AgAlO₂ (space group P6₃/mmc), vanadium-on-Ag substitution, substitution level 1/8 by DD-r2SCANH (remark: doubtful: the run may have ended in a false, metastable or unconverged electronic or spin state) → calculated widest gap near the Fermi level 0.778 eV, net spin moment of the cell 2 μB, largest spin moment on one atom 2.308 μB; vs experiment: undoped AgAlO2 (Pna21): band gap = 2.95 eV (powder)
Li₃NbO₄ (space group I4̄3m) by CAM-B3LYP → calculated widest gap near the Fermi level 8.846 eV, calculated gap between filled and empty levels 8.846 eV
AlBN₂ (space group P3m1), neutral N-on-Al antisite defect (N_{Al}), 36-site supercell by PBEsol+D3(BJ) → calculated widest gap near the Fermi level 1.850 eV, calculated gap between filled and empty levels 1.850 eV
Mg₄S₅Te₃Zn₄ (space group P3m1) by r2SCAN+D4 → calculated widest gap near the Fermi level 0.605 eV, calculated gap between filled and empty levels 0.605 eV
Hf₃O₈Zr (space group Pm), P-on-O substitution (P_{O}) (site 2 of 8), substitution level 1/16 by BEEF-vdW → calculated widest gap near the Fermi level 1.085 eV, calculated gap between filled and empty levels 0.545 eV
chalcopyrite ZnSnAs2 (space group I-42d), Ti substituting for Sn, 1 in 8 by PBE0-1/3+SOC → calculated widest gap near the Fermi level 2.153 eV, calculated gap between filled and empty levels 2.153 eV; vs experiment: undoped ZnSnAs2 (I-42d): band gap = 0.59 eV (single crystal)
Mo₅S₆Se₄ (space group Cm), neutral S-on-Mo antisite defect (S_{Mo}) (next to 5 S and 1 Se), 30-site supercell by HSE06+D3(BJ) → calculated widest gap near the Fermi level 0.635 eV, calculated gap between filled and empty levels 0.635 eV
CdMgSeTe (space group R3m), Zn-on-Cd substitution (Zn_{Cd}), doped with 25% zinc by DFT (PBEsol) → calculated widest gap near the Fermi level 1.069 eV, calculated gap between filled and empty levels 1.069 eV
Hg₃MgS₆Zn₂ (space group Cm) by HISS → calculated widest gap near the Fermi level 2.187 eV, calculated gap between filled and empty levels 2.187 eV
Ba₂In₂O₅ (space group C2/c), Zn-on-In substitution (Zn_{In}), substitution level 1/8 by DD-RSH-CAM (remark: doubtful) → calculated widest gap near the Fermi level 2.915 eV; vs experiment: Ba2In2O5 (Ima2): optical gap = 2.94 eV (at an unstated temperature, by diffuse reflectance spectroscopy, on a polycrystal)
NaAgIn2Te4 (space group I-4) by DFT-LDA → calculated widest gap near the Fermi level 0.482 eV, calculated gap between filled and empty levels 0.482 eV
InGeO3 (space group P-31m), Al substituting for Ge, 1 in 6 by DFT (PBEsol) → calculated widest gap near the Fermi level 0.852 eV, calculated gap between filled and empty levels 0.000 eV
SiO2 (space group Ibam) by vdW-DF2 → calculated widest gap near the Fermi level 5.360 eV, calculated gap between filled and empty levels 5.360 eV; vs experiment: SiO2 (amorphous, fused silica): band gap = 9.0 eV (298 K)
HfPtS₂Se₂ (space group P3̄m1) by HSE06 hybrid DFT → calculated widest gap near the Fermi level 0.954 eV, calculated gap between filled and empty levels 0.954 eV
Na2Ca2C3O9 (space group Amm2), Ge substituting for C (site 1 of 2), 1 in 6 by DD-RSH-CAM → calculated widest gap near the Fermi level 8.288 eV, calculated gap between filled and empty levels 8.288 eV; vs experiment: undoped Na2Ca2C3O9 (Amm2): optical gap = 6.05 eV (powder, UV cutoff edge in diffuse reflectance)
chalcopyrite As₂CdSi (space group I4̄2d) by HSE06 hybrid DFT → calculated widest gap near the Fermi level 1.435 eV, calculated gap between filled and empty levels 1.435 eV; vs experiment: band gap = 1.55 eV (chalcopyrite)
C₄Ge₃Si (space group Cm), Sb-on-Si substitution (Sb_{Si}), doped with 25% antimony by r2SCAN meta-GGA → calculated widest gap near the Fermi level 2.311 eV, calculated gap between filled and empty levels 0.000 eV
F₆GeK₂Mn (space group R3̄), Ag-on-Ge substitution (Ag_{Ge}), substitution level 1/4 by CAM-B3LYP (remark: doubtful: the run may have ended in a false, metastable or unconverged electronic or spin state) → calculated widest gap near the Fermi level 4.935 eV
scheelite-type LuO₄V (space group I4₁/a), La-on-vanadium substitution (La_{V}), doped with 12.5% lanthanum by DFT (PBEsol) (remark: doubtful: the cell's symmetry or starting geometry may have kept it from a lower structure) → calculated widest gap near the Fermi level 2.059 eV, calculated gap between filled and empty levels 0.089 eV; vs experiment: undoped LuO4V (I41/amd): band gap = 3.79 eV (normal-incidence reflectance maximum)
Mg₃O₇Zn₄ (space group R3), neutral O vacancy (V_{O}) (site 3 of 3), 28-site supercell by HSE06 hybrid DFT → calculated widest gap near the Fermi level 3.234 eV, calculated gap between filled and empty levels 3.234 eV
Cl₆LaRb₃ (space group R3̄), Ba-on-La substitution (Ba_{La}), substitution level 1/4 by r2SCAN0 → calculated widest gap near the Fermi level 6.492 eV, calculated gap between filled and empty levels 0.868 eV, net spin moment of the cell 1 μB, largest spin moment on one atom 0.147 μB
AlAsInP (space group P4̄m2), neutral As-on-P antisite defect (As_{P}), 32-site supercell by MS-B86bl → calculated widest gap near the Fermi level 1.389 eV, calculated gap between filled and empty levels 1.389 eV
ReSSe (space group I4̄m2), neutral H at an interstitial site (Hᵢ), 24-site supercell by HSEsol → calculated widest gap near the Fermi level 0.681 eV, calculated gap between filled and empty levels 0.000 eV; vs experiment: undoped ReSSe (alloy, P-1): optical gap = 1.39 eV (exciton peak in optical absorption)
4H-GaSe, Si-on-Ga substitution (Si_{Ga}) (site 2 of 4), substitution level 1/24 by DFT-LDA (remark: doubtful) → calculated widest gap near the Fermi level 0.517 eV; vs experiment: GaSe (P63mc): band gap = 2.3 eV (film, 3 layers, 77 K, scanning tunnelling spectroscopy)
Lu₄O₁₂Zr₃ (space group P1̄), neutral O vacancy (V_{O}) (site 6 of 6), 38-site supercell by PBE0 → calculated widest gap near the Fermi level 3.682 eV, calculated gap between filled and empty levels 2.733 eV
MoSeTe₃W, sheet by HISS → calculated widest gap near the Fermi level 1.581 eV, calculated gap between filled and empty levels 1.581 eV
Ca₂O₈Sn₃ (space group C2/m) by DD-PBE0 → calculated widest gap near the Fermi level 5.457 eV, calculated gap between filled and empty levels 5.457 eV
Na₄O₄Ti (space group P1̄) by r2SCAN+rVV10 → calculated widest gap near the Fermi level 3.881 eV, calculated gap between filled and empty levels 3.881 eV
ilmenite-type CaO₃Sn, Pd-on-Sn substitution (Pd_{Sn}), substitution level 1/8 by r2SCAN+D3(BJ) → calculated widest gap near the Fermi level 2.651 eV, calculated gap between filled and empty levels 2.651 eV; vs experiment: undoped CaO3Sn (R-3): band gap = 4.4 eV (powder, optical absorption)
Ca₂O₇Sb₂ (space group Fd3̄m) by r2SCAN0 → calculated widest gap near the Fermi level 2.584 eV, calculated gap between filled and empty levels 2.584 eV; vs experiment: Ca2O7Sb2 (orthorhombic, Imma): band gap = 4.5 eV (powder, UV-vis diffuse reflectance)
CdS₂Se₂Zn₃ (space group R3m), neutral Cd vacancy (V_{Cd}), 32-site supercell by r2SCAN meta-GGA (remark: doubtful: the moment doesn't fit the electron count, so bands are partly filled on this k-mesh) → calculated widest gap near the Fermi level 1.836 eV, calculated gap between filled and empty levels 0.000 eV
Al₂As₃In₂Sb (space group Pmm2) by DFT (PBEsol) → calculated widest gap near the Fermi level 0.302 eV, calculated gap between filled and empty levels 0.302 eV